Simulation summary

Crystal, Symmetry, Case, experiment, Method, Theoretical minimum direct band gap [eV]
ordered Hf₀.₅Zr₀.₅O₂, "P-4m2, No. 115", -, -, rSCAN, 4.833
ordered W₀.₇₅Mo₀.₂₅Te₂, "P-6m2, No. 187", -, -, GGA-PBE, 0.782
Ga3AlO6, Cm, +3.6% uniaxial strain along [100], "Al0.5Ga1.5O3 (alloy, monoclinic beta, C2/m): band gap = 5.15 eV (film, XPS energy loss onset)", GGA-PBEsol, 2.525
NaLiNb2O6, R3, "-3.6% biaxial strain in the (0001) plane, other dimensions held", -, HSE06@PBE, 5.300
ordered Sb₂Se₁.₅Te₁.₅, -, "free-standing 2D crystal, under an in-plane biaxial strain of +1.5%", -, LAK, 1.080
BaSnHf₂O₆, "P4/mmm, No. 123", -, -, HSE06@PBE, 4.076
cubic PbHfO₃, "Pm-3m, No. 221", -, "PbHfO3 (perovskite, Pbam): band gap = 3.4 eV (optical measurement)", RPBE, 2.439
Sc₂AlN₃, "P-3m1, No. 164", +1% [1-100] uniaxial strain, -, HSE06, 3.084
BiSbSTe2, R3m, +2% biaxial strain in the (0001) plane, -, GW (G0W0@PBE), 0.573
LuScO2Br2, P4mm, -3.6% biaxial strain in the (001) plane, -, GGA-PBEsol, 3.926
rutile (TiO₂), -, 4.5 GPa, "TiO2 (rutile, P42/mnm) at ambient pressure: smallest direct gap = 3.2 eV", GW (G0W0@PBE), 3.198
ordered Mg₀.₅Zn₀.₅Se, "P3m1, No. 156", -, -, LDA, 1.698